{"compound": "orthorhombic VNbTi₂O₈", "space_group": "Immm, #71", "system": "-2.4% biaxial strain in the (010) plane", "method": "DFT (PBEsol)", "V/N [Å^3/atom]": 10.2}
{"compound": "rhombohedral Al₄InN₅", "space_group": "R3̄m, #166", "method": "DFT (PBE)", "remark": "doubtful: it includes the strain energy of another functional's geometry", "formation energy [eV/atom]": -0.82}
{"compound": "trigonal AlGa₅P₆", "space_group": "P3m1, #156", "system": "+4.5% shear strain between [0001] and [1-100]", "method": "GLLB-SC", "remark": "doubtful: the result may have an error that comes from the set-up or the analysis", "harmonic average of the effective mass of holes over crystal directions [m_e]": 0.283}
{"compound": "hexagonal manganese monosulfide", "space_group": "P6₃/mmc, #194", "system": "at 2 GPa", "method": "r2SCAN meta-GGA", "total magnetic moment per atom [Bohr magnetons per atom]": 1.39}
{"compound": "rhombohedral trinickel tellurate", "space_group": "R3, #146", "system": "+2% biaxial strain in the (0001) plane", "method": "SevenNet-0 (machine-learned potential)", "V/N [Å^3/atom]": 11.0, "measured": "unstrained Ni3TeO6 (R3): volume = 10.37 Å³/atom (292 K, diffraction)"}
{"compound": "monoclinic ScGaO₃", "space_group": "Cm, #8", "method": "r²SCAN+D3(BJ)", "computed smallest valence-to-conduction band gap at the same k-point [eV]": 3.862}
{"compound": "Ag2Al2SeS3", "space_group": "C2", "system": "-1.5% biaxial strain in the (001) plane", "method": "DFT (PBEsol)", "harmonic average of the effective mass of holes over crystal directions [m_e]": 0.574, "strain energy Es [meV per atom]": 2.479, "average in-plane stress (tensile positive) [GPa]": -1.208}
{"compound": "hexagonal GST-225", "space_group": "P3̄m1, #164", "system": "-1% uniaxial strain along [1-100]", "method": "rev-vdW-DF2", "mean ε_trans [%]": 0.308}
{"compound": "Mg3AlGaO6", "space_group": "R3m", "method": "SevenNet-l3i5 (machine-learned potential)", "C44 [GPa]": 53.51, "ν (Hill average)": 0.356, "longitudinal wave speed cL in a polycrystal [km/s]": 7.697, "transverse sound velocity vt of the polycrystalline aggregate [km/s]": 3.636, "elastic-constant Debye temperature TD [K]": 545.3}
{"compound": "tetragonal GeSi₃", "space_group": "P4̄m2, #115", "method": "vdW-DF-cx", "C33 [GPa]": 138.6, "C44 [GPa]": 69.06, "ν (Hill average)": 0.219, "HV (empirical estimate) [GPa]": 8.576, "longitudinal wave speed cL in a polycrystal [km/s]": 7.189, "transverse sound velocity vt of the polycrystalline aggregate [km/s]": 4.310}
{"compound": "hexagonal VInP₂Br₂", "space_group": "P6̄m2, #187", "system": "+1% biaxial strain in the (0001) plane, other dimensions held", "method": "PBE+D3(BJ)", "density of states N(E) averaged over approximately EF ± 0.2 eV [states/eV per atom]": 0.597, "strain energy Es [meV per atom]": 1.643, "average in-plane stress (tensile positive) [GPa]": 1.214}
{"compound": "Co3Pt2Cu3", "space_group": "P4mm", "system": "-2% biaxial strain in the (001) plane", "method": "DFT (PBEsol)", "out-of-plane strain ε⊥ for the (001) orientation [%]": 2.521}